Calculated properties

Compound; Space group; System; Method; Atomic volume [Å^3/atom]; measured
CrAu6In; P4/mmm; spins alternating (110) planes; DFT (r2SCAN); 17.8; -
AgBr6MnSnTl; R3, #146; -; MACE-MPA-0 (machine-learned potential); 32.2; -
Cu2GeHgS3Se; Cm, #8; -; PBE0-1/3; 20.7; -
AgCu8; P-31m, #162; -; PET-OMat-S (machine-learned potential); 12.5; -
B3Ru2; P63/mmc, #194; -; DFT (r2SCAN); 9.4; volume 9.36 Å³/atom (diffraction)
Na2PbI4; Cmmm; -; DFT (PBEsol); 37.6; -
Al4IrRh3; P4/mmm, #123; -; MS1; 13.2; -
Zr3TaSe8; P-3m1; -; r²SCAN+rVV10; 24.8; -